First-principles data

Crystal & Case & Functional & CBM depth below vacuum [eV] & experimental value \\
\hline
beta-InSe & isolated sheet, thickness of 2 layers & r2SCAN+D3(BJ) & 4.41 & InSe (layered, R3m): electron affinity = 4.45 eV (few layers) \\